DFT results

## M-type LuTaO4 [C2/c], -2.4% biaxial strain in the (001) plane
r2SCAN meta-GGA results
static relative permittivity: 17.9
measured: unstrained LuTaO4 (M'-type fergusonite, P2/a, P2/c): static permittivity 16.2 (ceramic, 300 K, infrared reflectivity fit)

## Mg3CdZn2S6 [P3m1]
DFT (PBEsol) results
static relative permittivity: 8.0